DFT results

| Compound | Space group | Case | Theory | Remark | Result | observed |
|---|---|---|---|---|---|---|
| PdCuSn8 | C222 | - | AM05 | - | average volume per atom 23.4 A^3/atom | - |
| GeSi8C | Imm2 | - | LDA | - | formation energy 0.19 eV per atom | - |
| AgNiAl2 | R3m | - | EAM (force field) | doubtful: it relaxed to a cell whose proportions differ from the given one's by over 8% | c44 32.54 GPa; polycrystalline Poisson's ratio ν (Hill average) 0.348; polycrystalline longitudinal sound velocity 5.127 km/s; polycrystalline transverse sound velocity 2.475 km/s; ΘD (elastic) 332.2 K | - |
| AlB2-type calcium disilicide | - | - | SevenNet-0 (machine-learned potential) | - | average volume per atom 20.5 A^3/atom | CaSi2 (P-3m1): volume = 22.25 Å³/atom (diffraction) |
| Ga3Al3NAs5 | Pm | -1.2% uniaxial strain along [001] | PBEsol | - | average volume per atom 20.2 A^3/atom | - |
| In2Ga2SSe3 | P3m1 | -3% biaxial strain in the (0001) plane | HSE06 | - | calculated band gap Eg 1.97 eV | - |
| LaLuAl2O6 | R32 | +2% uniaxial strain along [0001] | HSE06@PBE | - | calculated band gap Eg 7.11 eV | - |
| Ni4Cu3Sn7 | P3m1 | - | MACE-MPA-0 (machine-learned potential) | - | min. optical phonon freq. at Γ (imag. as negative) 10.04 cm^-1 | - |
| L12 La3In | Pm-3m | - | rVV10 | - | c44 22.83 GPa; polycrystalline Poisson's ratio ν (Hill average) 0.298; polycrystalline longitudinal sound velocity 3.113 km/s; polycrystalline transverse sound velocity 1.671 km/s; ΘD (elastic) 172.4 K | - |
| WMoSe4 | P-3m1 | - | GFN1-xTB (tight binding) | - | average volume per atom 19.3 A^3/atom | - |
| Sc2InAlN4 | Pmmm | at 20 GPa | LDA | - | average volume per atom 9.8 A^3/atom | - |
| Cd6Se5Te | Cm | +2.25% biaxial strain in the (010) plane, other dimensions held | Stillinger-Weber (force field) | - | strain energy 10.78 meV per atom; avg. in-plane stress (+ = tension) 2.577 GPa | - |
| Y2AgGa | P4/mmm | at 3 GPa | LAK | - | average volume per atom 23.6 A^3/atom | - |
| VNbC2 | P-6m2 | -1% biaxial strain in the (0001) plane | LDA | - | density of states within about 0.2 eV of the Fermi energy 0.519 states/eV per atom; mean Fermi speed 4.015 10⁵ m/s | - |
| YTaBr2Cl6 | P1 | +1% uniaxial strain along [001], other dimensions held | PBE+D3(BJ) | doubtful | hole effective mass mh* harmonically averaged over directions 2.481 m₀ | - |
| Cs2VPbCl6 | Fm-3m | on the lattice of Cs2VPbBr6 | LAK | - | net spin moment 0.30 μB per atom | - |
| Ga5AlN6 | R3 | - | PBE | - | calculated minimum direct band gap 2.086 eV | - |
| chromium diselenide | - | 2D slab, +4% uniaxial strain in its plane, at right angles to a shortest lattice vector, other dimensions held | PBE | - | mean nearest-neighbor separation 2.496 angstrom; thickness between the outermost atoms 2.918 angstrom; shortest Se–neighbor distance in the first coordination shell 2.496 angstrom; largest Se–ligand distance in the first coordination shell 2.520 angstrom | - |
| SrBaPb2S6 | I-42m | at 1 GPa | PBEsol | - | average volume per atom 27.2 A^3/atom | - |
| NiMn | P4/mmm | - | PBEsol | - | average volume per atom 11.0 A^3/atom | volume = 11.89 Å³/atom (diffraction) |
| AuCdSb | F-43m | - | PET-OMat-S (machine-learned potential) | - | average volume per atom 25.1 A^3/atom | - |
| Ca2SrTi3O9 | Amm2 | - | rigid-ion Morse (force field) | doubtful | average volume per atom 11.6 A^3/atom | - |
| TiAsCl | P3m1 | +3% biaxial strain in the (0001) plane | r2SCAN+rVV10 | - | strain energy 13.63 meV per atom; avg. in-plane stress (+ = tension) 3.351 GPa | - |
| SnCdS2 | R-3m | on the lattice of PbCdS2 | PBEsol | - | min. optical phonon freq. at Γ (imag. as negative) 59.70 cm^-1 | - |
| TiPSe3 | - | 2D slab | PBEsol | - | work function 4.12 eV | - |
| PbCaTi2O6 | I-42m | - | HSE06 | - | calculated band gap Eg 2.97 eV | - |
| Sr2ZrSnO6 | I4/m | +1.6% uniaxial strain along [001] | LDA | - | strain energy 3.029 meV per atom; σ_uniaxial (tensile > 0) 4.486 GPa | - |
| ScIn2AlO6 | P-6m2 | on the lattice of ScGa2AlO6 | PBE | - | CBM effective mass 0.31 m₀ | - |
| In2NiAg2Cu7 | Pmm2 | - | PBE | - | calculated band gap Eg 0.00 eV | - |
| ZrSn3S8 | R-3m | - | MACE-MPA-0 (machine-learned potential) | - | compression modulus 37 GPa | - |
| CaPI | Fmmm | - | PBE | - | density of states within about 0.2 eV of the Fermi energy 0.667 states/eV per atom | - |
| NaLaHf2O6 | Amm2 | at 2 GPa | HSE06@PBE | - | calculated band gap Eg 5.61 eV | - |